When unstrained SiC (F-43m) is measured, the volume is 10.35 Å³/atom (diffraction). Calculations on 3C-carborundum (uniaxially strained by -1% along [110]) with GFN1-xTB (tight binding) yield a cell volume per atom of 11.2 A^3/atom.